Simulation summary

With GGA-PBEsol, we obtain for the neutral iodine vacancy (V_{I}) (site 1 of 3) in orthorhombic sodium tetraiodoaluminate (Pnma, #62) (pure-element reservoirs, 24-atom supercell) an energy of formation of 2.73 eV.

Calculations on a (110)-oriented film of ReRh (approx. thickness: 10 Å, orientation: {100} (parent cubic basis), substitution: Co for outermost Rh) with GGA-PBE yield a total magnetic moment per atom of 0.17 μB/atom.

Calculations on an antimony dopant on a tungsten site (Sb_{W}) in δ-tungsten mononitride (25% Sb-doped) with LAK yield a DOS near E_F (about ±0.4 eV) of 0.337 states/eV per atom.

Calculations on tetragonal SrCaHgSn (I-4m2, #119) with GGA-PBEsol (remark: doubtful: the gap is so narrow that the bands may be crossed or inverted) yield a calculated band gap of 0.13 eV.

Calculations on tetragonal TaNbP2O10 (P4mm, #99) with GGA-PBEsol yield a ρ_calc of 4.919 g/cm3, an average nearest-neighbor distance ⟨d_NN⟩ of 1.612 Å, a lattice constant a of 6.459 Å, a c of 4.012 Å, an average distance d_avg from Ta to the 6 nearest atoms of 1.989 Å and an average distance d_avg from Nb to the 6 nearest atoms of 1.989 Å.

With DFT-LDA, we obtain for the (110) surface of LiAlH4 (P-43m) (8.5 Å film) (remark: doubtful: it includes the strain energy of another functional's geometry) a γ_surf of 0.29 J/m2.

Calculations on neutral interstitial oxygen (O_{i}) in tetragonal Zn4SnSiO8 (I-4, #82) (pure-element reservoirs, 28-atom supercell) with MACE-MPA-0 (machine-learned potential) yield an energy of formation of 1.58 eV.

Calculations on tetragonal TaNiAl2(1 0 0) (I-4m2, #119) (5.6 Å thick layer) with revPBE yield a workfunction of 3.97 eV.

With r2SCAN meta-GGA, we obtain for orthorhombic MoFe2B4(0 0 1) (Immm, #71) (6.3 Å thick layer) (remark: doubtful) a workfunction of 4.32 eV.

With HSEsol, we obtain for monoclinic InGa2AlSb3As (Cm, #8) (remark: doubtful: it includes the strain energy of another functional's geometry) a ΔE_mix vs. Cm InGa2AlSb4 and Cm InGa2AlAs4 of 37.98 meV per atom.

Calculations on orthorhombic TiCoSi(0 0 1) (Pnma, #62) (6.9 Å thick layer) with GGA-PBE yield an average nearest-neighbor distance ⟨d_NN⟩ of 2.360 Å, a slab thickness between the outermost nuclei of 5.597 Å and a min. internuclear distance of 2.248 Å.

Calculations on the (0001) surface of C40 CrSi2 (P6222) (4.2 Å film) with optB86b-vdW yield a highest spin moment of any atom of 1.591 μB.

Calculations on the neutral tungsten vacancy (V_{W}) in cubic TiW (Pm-3m, #221) (cell size N_atoms = 32) with r2SCAN meta-GGA yield a DOS near E_F (about ±0.4 eV) of 1.382 states/eV per atom.

Calculations on orthorhombic CsNa2BO3(1 0 0) (Pmmn, #59) (8.8 Å thick layer) with HSE06@PBE yield a calculated band gap of 3.33 eV.

Calculations on rhombohedral Ta2CAl(11-20) (R-3m, #166) (6.2 Å thick layer) with MS2 yield a workfunction of 3.78 eV.

Calculations on the (11-20) surface of RhCo (R-3m) (5.2 Å film) with GGA-PBEsol yield a total magnetic moment per atom of 1.38 μB/atom.

With r2SCAN meta-GGA, we obtain for LiInW2O6 (Fm-3m) a cell volume per atom of 12.1 Å^3/atom.

Calculations on Cd2Hg2Zn4P4Br3Cl (Fmm2) with PET-OMAD-S (machine-learned potential) yield a cell volume per atom of 25.4 Å^3/atom.

With PW91, we obtain for an aluminum dopant on a germanium site (Al_{Ge}) in cubic germanium nitride (I-43d, #220) (sublattice concentration 1/12) a calculated largest energy gap near the Fermi level of 1.500 eV and a calculated E_LUMO − E_HOMO of 0.000 eV.

With DFT-LDA, we obtain for alpha-tin monoxide (P4/nmm, #129) a DOS near E_F (about ±0.2 eV) of 0.052 states/eV per atom.

Calculations on monoclinic Ti2TaPd3Si2Ge (Pm, #6) with LAK (remark: doubtful: it includes the strain energy of another functional's geometry) yield a ΔE_mix vs. Amm2 Ti2TaPd3Ge3 and Amm2 Ti2TaPd3Si3 of -0.074 meV per atom.

Calculations on EuGe2-type barium disilicide(11-20) (10.2 Å thick layer) with r2SCAN meta-GGA yield a DOS near E_F (about ±0.2 eV) of 0.271 states/eV per atom.

Calculations on tetragonal CoRu(1 1 0) (P4/mmm, #123) (3.6 Å thick layer) with GGA-PBEsol yield an average nearest-neighbor distance ⟨d_NN⟩ of 2.386 Å, a slab thickness between the outermost nuclei of 1.690 Å and a min. internuclear distance of 2.363 Å.

With DFT-LDA, we obtain for a freestanding sheet of 3R-tungsten disulfide (number of layers: 2) (remark: doubtful) an EA of 4.11 eV.

Calculations on the neutral germanium vacancy (V_{Ge}) in trigonal CdGeNAs (P3m1, #156) (cell size N_atoms = 36) with GGA-PBE yield an average outward movement of the atoms coordinating the defect site of 0.395 Å and a largest displacement magnitude among host-lattice atoms of 0.395 Å.

With GGA-PBEsol, we obtain for trigonal TaWMoP3 (P3m1, #156) (remark: without LO-TO splitting) a maximum zone-center phonon frequency (no LO-TO splitting) of 439 cm^-1.

With r2SCAN meta-GGA, we obtain for hexagonal CaCuP(11-20) (P63/mmc, #194) (6.0 Å thick layer) a VBM depth below vacuum of 4.21 eV.

With WC, we obtain for a neutral Ga-on-Te antisite in a sheet of GaTe (36-atom cell) (remark: doubtful) a total spin magnetic moment of the cell of 0.988 μB.

Calculations on MnP-type nickel monosilicide(0 0 1) (Pnma, #62) (8.4 Å thick layer) with PET-OMat-S (machine-learned potential) yield a γ_surf of 1.81 J/m2.

Calculations on triclinic Zn4Zr2SiGeN8 (P1, #1) with GGA-PBE yield a conduction-band effective mass of 0.39 m0.

With GGA-PBE, we obtain for monoclinic CoNiGeSi (P21, #4) a DOS near E_F (about ±0.2 eV) of 0.447 states/eV per atom.

Calculations on beta-tin nitride(0001) (8.6 Å thick layer) with PBE+D3(BJ) yield a VBM depth below vacuum of 5.72 eV. In experiments on Sn3N4 (Fd-3m), the ionisation energy is 5.9 eV (film).